{"compound": "rutile-type TiO2 with 1 substitutional Zn on the Ti sublattice and 1 vacancy on the O sublattice per 16-formula-unit cell", "system": "lowest-energy config. found, stress = 0, SG Cm, ideal rutile axes, a ≤ b", "method": "LDA", "remark": "not checked against measurements", "lattice constant a [Å]": 4.560, "cell length b [Å]": 4.560, "unit-cell dimension c [Å]": 2.926, "formula-unit volume [Å^3]": 30.43, "largest departure of a unit-cell angle from 90° [°]": 0.9}
{"compound": "zinc blende Al0.75Sc0.25N with Y on 16.7% of the cation sites", "system": "stress-free, one quasi-random Al28Sc12Y8N48 cell", "method": "r²SCAN+rVV10", "remark": "not checked against measurements", "a [Å]": 4.632}
{"compound": "h-BN-like GaN with 18.8% Hf and 6.25% compensating vacancies on the cation sublattice, constrained to be planar", "system": "fully relaxed, single Ga36Hf9N48 SQS", "method": "r2SCAN", "remark": "not checked against measurements", "a [Å]": 3.390, "cell length c [Å]": 4.671}
{"compound": "L12 ZrIr3", "space_group": "Pm-3m", "method": "r2SCAN", "lattice constant a [Å]": 3.9556, "lab value": "a = 3.943 Å (Cu3Au type)"}
{"compound": "polar orthorhombic (Pca21) HfO2 with Ce on 6.25% of the cation sites", "system": "(111) film at +2% biaxial strain, one quasi-random Hf30Ce2O64 cell", "method": "r²SCAN+rVV10", "remark": "not checked against measurements", "a [Å]": 5.298, "b-axis length [Å]": 5.092, "cell length c [Å]": 5.108}
{"compound": "anatase TiO2 with 2 Ga for Ti and 1 Mo for Ti in 16 formula units", "system": "lowest arrangement found, stress-free, space group P-4m2, the ideal anatase cell's axes a ≤ b", "method": "r²SCAN+rVV10", "remark": "not checked against measurements", "lattice constant a [Å]": 3.769, "cell length b [Å]": 3.769, "unit-cell dimension c [Å]": 9.612, "formula-unit volume [Å^3]": 34.14}
{"compound": "Hf0.5Zr0.5O2 in the polar orthorhombic Pca2_1 structure doped with Si at 3.12% of cation sites and containing uncompensated O vacancies at 1.56% of O sites", "system": "fully relaxed, single Zr16Hf15SiO63 SQS", "method": "LDA", "remark": "not checked against measurements", "a [Å]": 5.200, "b-axis length [Å]": 4.986, "cell length c [Å]": 5.019}
{"compound": "wurtzite Al0.67Sc0.33N with Ga on 8.33% of the cation sites", "system": "(0001) film at -3% biaxial strain, one quasi-random Al28Sc16Ga4N48 cell", "method": "r2SCAN", "remark": "not checked against measurements", "a [Å]": 3.170, "cell length c [Å]": 5.202}
{"compound": "rutile modification of TiO2", "system": "(111) epilayer, strain = 25% of the pseudomorphic value on IrO2, SG C2/m, ideal rutile axes a ≤ b", "method": "PBEsol", "remark": "not checked against measurements; its symmetry isn't settled", "lattice constant a [Å]": 4.583, "cell length b [Å]": 4.583, "unit-cell dimension c [Å]": 2.947, "formula-unit volume [Å^3]": 30.95, "largest departure of a unit-cell angle from 90° [°]": 0.5}
{"compound": "polar Pca2₁ HfO2 containing Mg on 6.25% of cation sites together with compensating O-site vacancies on 3.12% of O sites", "system": "(111) film, 0% epitaxial strain, one Hf30Mg2O62 SQS supercell", "method": "r²SCAN+rVV10", "remark": "not checked against measurements", "a [Å]": 5.214, "b-axis length [Å]": 5.028, "cell length c [Å]": 5.047}
{"compound": "Ca5Pt3 intermetallic", "space_group": "I4/mcm, No. 140", "method": "r2SCAN", "lattice constant a [Å]": 11.415, "cell length c [Å]": 5.948}
{"compound": "selenium-substituted Zn0.67Mg0.33O in the wurtzite structure at an anion-site concentration of 8.33%", "system": "fully relaxed, single Zn32Mg16O44Se4 SQS", "method": "r²SCAN+rVV10", "remark": "not checked against measurements", "a [Å]": 3.296, "cell length c [Å]": 5.266}
{"compound": "planar-constrained hexagonal h-Al0.67Sc0.33N with 16.7% of the cations replaced by B", "system": "Al24Sc16B8N48 SQS supercell, one configuration, coherent with wurtzite (0001) at +3% biaxial strain", "method": "r²SCAN+rVV10", "remark": "not checked against measurements", "a [Å]": 3.315, "cell length c [Å]": 4.603}
{"compound": "sphalerite-structure AlN:(Ca,Si) with 8.33 at.% Ca and 8.33 at.% Si relative to all cations", "system": "fully relaxed, single Al40Ca4Si4N48 SQS", "method": "LDA", "remark": "not checked against measurements", "a [Å]": 4.390}
{"compound": "tantalum monocarbide", "space_group": "Fm-3m, No. 225", "method": "r2SCAN", "lattice constant a [Å]": 4.462, "formation energy (against diamond) [eV per atom]": -0.74, "lab value": "a = 4.455 Å"}
{"compound": "polar Pca2₁ ZrO2 containing Be on 3.12% of cation sites together with compensating O-site vacancies on 1.56% of O sites", "system": "(111) film, -2% epitaxial strain, one Zr31BeO63 SQS supercell", "method": "r2SCAN", "remark": "not checked against measurements", "a [Å]": 5.242, "b-axis length [Å]": 5.051, "cell length c [Å]": 5.045}